DFT results

[r2SCAN] BiO2 in C2/c, +3% biaxial strain in the (100) plane, other dimensions held: mean electron effective mass = 0.85 electron masses
[LDA] cubic lanthanum monophosphide in No. 225, on the lattice of AmP: density of states within about 0.2 eV of the Fermi level = 0.174 states/eV per atom, mean Fermi velocity = 3.898 10⁵ m/s
[PBEsol] CuGeO3 in R3c: formation energy = -1.14 eV per atom
[SevenNet-0 (machine-learned potential)] hexagonal Y3CoScS7 in No. 173: volume = 21.2 Å³ per atom
[revTPSS] cubic burnt lime in No. 221: hole mass (harmonic mean over directions) = 0.718 m_e
[r2SCAN] rhombohedral HgZn6Te7 in No. 160: mean electron effective mass = 0.09 electron masses
[PET-OMat-S+D3(BJ) (machine-learned potential)] BiBr3 in P21/c, +1% uniaxial strain along [010]: volume = 35.6 Å³ per atom [measured: unstrained BiBr3 (C2/m): volume 36.37 Å³/atom (diffraction)]
[r2SCAN] tetragonal Sc4RuFe in No. 97, at 4 GPa: elastic constant C33 = 191.0 GPa, elastic constant C44 = 14.31 GPa, Poisson's ratio (Hill average) = 0.375, longitudinal speed of sound in a polycrystal = 5.448 km/s, transverse speed of sound in a polycrystal = 2.436 km/s, elastic Debye temperature = 309.8 K